Computed values

[r2SCAN+rVV10] ordered GeTe0.8Se0.2 [C2/m, No. 12]: elastic constant (C44) = 41.4 GPa, elastic constant (C55) = 55.9 GPa, elastic constant (C66) = 75.1 GPa, elastic constant (C15) = -9.9 GPa, elastic constant (C25) = -20.7 GPa, elastic constant (C35) = 31.5 GPa
[DFT-r2SCAN] Y2Pd2Si3 [Cmcm, No. 63]: volume = 18 Å³/atom
[DFT-r2SCAN] BaCaAu2In2 [P-3m1, No. 164]: interband ε2 (3 eV) = 6.2, interband ε2 (5 eV) = 5.7
[DFT-r2SCAN] CaPd4Ga2Al [R-3m, No. 166]: colour CIELAB (L*) = 84, colour CIELAB (a*) = -1, colour CIELAB (b*) = 17, colour CIELAB (C*) = 17
[r2SCAN+SOC] SrSnSiO5 [C2/c, No. 15]: valence spin splitting = 0.00 meV, valence spin splitting coefficient α = 0.00 eV Å, conduction spin splitting = 0.00 meV, conduction spin splitting coefficient α = 0.00 eV Å
[r2SCAN+rVV10] NH4NiWSe4 [P1, No. 1]: hole mass (at 20° from c) = 1.3 m_e, hole mass (at 20° from [11−1]) = 1.7 m_e, hole mass (at 23° from [1−1−1]) = 8.2 m_e
[DFT-r2SCAN] YAuAl3 [I4mm, No. 107]: states at Fermi level with spin-orbit coupling = 0.23 per eV per atom
[DFT-r2SCAN] Mg3Pd5 [Cmmm, No. 65]: nearest neighbours (Mg–Pd) = 2.63 Å, nearest neighbours (Pd–Pd) = 2.73 Å
[r2SCAN+rVV10 shifted to the HSE06 gap] Sr3Ca3As4P2 [P-62m, No. 189]: refractive index at long wavelengths = 2.73, electronic permittivity = 7.43, refractive index at 589 nm = 3.21, birefringence at long wavelengths = 0.620, birefringence at 589 nm = 1.065, onset of direct absorption at 1 per μm = 1.95 eV
[r2SCAN+rVV10] CoTaTe2 [P3m1, No. 156]: bulk over shear modulus = 1.99, longitudinal sound speed = 3.14 km/s, transverse sound speed = 1.72 km/s, mean sound speed = 1.92 km/s, Debye temperature = 199 K, minimum lattice thermal conductivity = 0.44 W/(m K)
[r2SCAN+U] LiIn2TiCl6 [P-1, No. 2]: field gradient Vzz (Li) = -0.029 ×10²¹ V/m², field gradient's asymmetry (Li) = 0.52, quadrupole coupling size (Li) = 0.028 MHz, highest NQR line (Li) = 0.015 MHz, field gradient Vzz (In) = 1.32 ×10²¹ V/m², field gradient's asymmetry (In) = 0.68
[DFT-r2SCAN] LiAcBe2H8 [P-3, No. 147]: volume = 10 Å³/atom
[DFT-r2SCAN] Hf3S4 [Cmmm, No. 65]: bulk modulus = 113 GPa
[DFT-r2SCAN] AgTi4S8 [F-43m, No. 216]: absorption of a small sphere in water (400 to 700 nm) = 15 μm²/μm³, absorption of a small sphere in water (700 to 1350 nm) = 4.7 μm²/μm³
[DFT-r2SCAN] Zn2Ga6Al [R3]: volume = 18 Å³/atom
[DFT-r2SCAN] RuRhAl2 [P4/mmm]: plasma frequency = 5.91 eV, rms Fermi velocity = 7.09 ×10⁵ m/s, resistivity times mean free path = 10.7 ×10⁻¹⁶ Ω m², lowest plasma frequency = 5.75 eV, highest plasma frequency = 5.98 eV, resistivity times mean free path along best axis = 10.1 ×10⁻¹⁶ Ω m²
[DFT-r2SCAN] Ba2AmOsO6 [Fm-3m]: sizes of spin moments (with spin-orbit coupling, Am) = 4.80 μB, sizes of spin moments (with spin-orbit coupling, Os) = 1.17 μB, net spin moment (with spin-orbit coupling) = 2.93 μB per formula unit
[r2SCAN+U] Rb2NpI2Cl4 [I4/mmm]: sizes of spin moments (with spin-orbit coupling, Np) = 2.75 μB
[DFT-r2SCAN] EuAgP [P63/mmc, No. 194]: absorption of a small sphere in water (400 to 700 nm) = 7.9 μm²/μm³, absorption of a small sphere in water (700 to 1350 nm) = 3.4 μm²/μm³
[r2SCAN+U] Cr2Te4O11 [P21/c, No. 14]: gap slope with pressure = -35.5 meV/GPa, computed gap slope with log volume = 2.04 eV, computed least direct gap slope with log volume = 2.07 eV, log moment slope with log volume = 0.08, hydrostatic bulk modulus = 57.3 GPa
[r2SCAN+rVV10] Ba5BiSbO2 [P4/mmm, No. 123]: electron density of states mass = 0.29 m_e, effective density of conduction states at 300 K = 3.9e+18 per cm³, distance to the next conduction band = 0.55 eV, hole mass = 0.32 m_e, hole density of states mass = 0.56 m_e, effective density of valence states at 300 K = 1.1e+19 per cm³
[DFT-r2SCAN] Pd3In7 [Im-3m, No. 229]: energy of formation = -0.5 eV/atom; vs experimental value: formation enthalpy = -430 kJ/mol (at 300 K, by direct drop calorimetry)
[DFT-r2SCAN] HfTi2NiRh2Al3 [Amm2]: states at the Fermi level per eV per atom of its element (Hf 5d) = 0.25, states at the Fermi level per eV per atom of its element (Ti 3d) = 0.32, states at the Fermi level per eV per atom of its element (Ni 3d) = 0.23, states at the Fermi level per eV per atom of its element (Rh 4d) = 0.11, states at the Fermi level per eV per atom of its element (Al 3p) = 0.16
[DFT-r2SCAN] ScVO4 [Cmcm]: elastic constant (C44) = 58.0 GPa, elastic constant (C55) = 60.9 GPa, elastic constant (C66) = 37.3 GPa